DFT results

According to r²SCAN, orthorhombic Mn₇C [Cmmm] (remark: the magnetic order is undecided) has a maximum local magnetic moment of 4.36 μ_B, a magnetisation μ0M of 0.00 T and a magnitude of the spin polarization at the Fermi level of 0.00 %.

At the PBEsol+DMFT at 600 K with a fixed double counting level, tetragonal V₃Cr₂GaSn₂ [I4/m] (double counting: fixed, bands: pbesol, kelvin: 600) shows a spectral weight on magnetic ions normalised to the total at the poorer edge of the DMFT energy gap, assigned 0 if there is no gap or a broad band sets it of 0.00 %.

At the r²SCAN level, orthorhombic BaAgZnO₃ [Cmc2₁] shows a density of 6.62 g cm⁻³, a decomposition energy ΔEd (compound minus competing phases) of 38 meV per atom, a cohesive energy per atom of 4.07 eV/atom and an electronic density of states at the Fermi level N(EF) of 0.13 per eV per atom.

At the r2SCAN+U level, orthorhombic CeMnO₃ [Pnma] shows a volume per atom of 12.2 Å³ per atom.

At the r2SCAN+U level, monoclinic NaCu₂ScF₈ [C2/m] shows a volume per atom of 12.5 Å³ per atom.

According to r2SCAN+rVV10, CoRhZrTe6 [P-3m1] has a volume per atom of 25.6 Å³ per atom.

At the r2SCAN+U level, orthorhombic WO₂ [Pbcn] shows a volume per atom of 11.7 Å³ per atom. In experiments on WO2 (P21/c), the volume is 11.09 Å³/atom (diffraction).

At the r²SCAN level, rhombohedral ZnTa₂N₄ [R3̄] shows a magnetic moment of 0.00 μ_B/atom.